Zn3HgSeTe3 (space group P3m1, No. 156) was studied in B1WC, where its volume equals 28 Å3/atom. Within r2SCAN+SOC, Ga2C (space group P63/mmc, No. 194) is found to have a volume of 14 Å3/atom. Hf2MoAu (space group Fm-3m) was studied in PBEsol+SOC, where its volume equals 18 Å3/atom. Within HSE06, ScInGa2N4 (space group C2/m) is found to have a volume of 11 Å3/atom. NiCo3Pd2Pt2 (space group C2/m, No. 12) was studied in PET-OMat-S (machine-learned potential), where its volume equals 13 Å3/atom. HfNb3Ru2 (space group P4/mmm) was studied in r²SCAN, where its volume equals 17 Å3/atom. Within r²SCAN, Zn3BeTe4 (space group P-4m2, No. 115) is found to have a volume of 27 Å3/atom. InZnAg2La (space group Cmcm, No. 63) was studied in HSE06, where its volume equals 23 Å3/atom. Within HISS, ScYN2 (space group C2/m, No. 12) is found to have a volume of 13 Å3/atom. Within WC, Cd2Mg2STe3 (space group Cm, No. 8) (under an applied pressure of 0.5 GPa) is found to have a volume of 31 Å3/atom. InV3 (space group Pm-3n, No. 223) was studied in HSE12s (remark: doubtful), where its volume equals 18 Å3/atom. Within PBEsol, AgK3Br3I (space group Cm, No. 8) is found to have a volume of 35 Å3/atom. AgScSrSe3 (space group Cmcm, No. 63) was studied in MACE-MPA-0+D3(BJ) (machine-learned potential), where its volume equals 23 Å3/atom. Within HSE06, CrB-type MoB (-0.8% biaxial strain parallel to (001)) is found to have a volume of 10 Å3/atom. Measurements on unstrained MoB (I41/amd) find a volume of 10.23 Å³/atom (diffraction). TiNa2Tl2Te4 (space group C222, No. 21) was studied in PET-MAD-S 1.6 (machine-learned potential), where its volume equals 42 Å3/atom. AlGa6P3Sb4 (space group R3m, No. 160) was studied in r²SCAN, where its volume equals 25 Å3/atom. TaRuCo (space group P63/mmc) (-1.5% uniaxial strain along [0001]) was studied in r²SCAN, where its volume equals 13 Å3/atom. WNbS3Te (space group P3m1) was studied in rVV10, where its volume equals 21 Å3/atom. MoGaO4F (space group P4/nmm, No. 129) was studied in r²SCAN, where its volume equals 13 Å3/atom. MgPtCuGa (space group F-43m) was studied in HSE06, where its volume equals 15 Å3/atom. WO3 (space group P-421m) (-2.25% biaxial strain in the (100) plane) was studied in PBEsol, where its volume equals 13 Å3/atom. Measurements on unstrained WO3 (P21/c) find a volume of 13.22 Å³/atom (diffraction). AlNiRuNb (space group I-4m2, No. 119) was studied in PBEsol, where its volume equals 14 Å3/atom. Within HSE06, CoZrMg (space group Cmcm, No. 63) (under an applied pressure of 3 GPa) is found to have a volume of 18 Å3/atom. Within vdW-DF, GaInSSe2 (space group Cc, No. 9) is found to have a volume of 29 Å3/atom. AuRh2Mg3 (space group Cmmm, No. 65) was studied in AM05, where its volume equals 15 Å3/atom. Within PBEsol, ZnCd5MgTe7 (space group R3m, No. 160) is found to have a volume of 33 Å3/atom. Within HSE06, Lu4Te3S3 (space group Pm, No. 6) is found to have a volume of 29 Å3/atom. VTiB4 (space group P6/mmm, No. 191) (2/2 SL) was studied in r2SCAN+rVV10, where its volume equals 8 Å3/atom. Within r²SCAN, SnAu2BaTe2Se2 (space group C2, No. 5) is found to have a volume of 33 Å3/atom. Ti8In (space group I4/mmm) was studied in TM, where its volume equals 17 Å3/atom. Mg2Hf4CN (space group P-3m1) was studied in SCAN, where its volume equals 17 Å3/atom. MgSrSi (space group P42/mmc, No. 131) was studied in r²SCAN, where its volume equals 30 Å3/atom.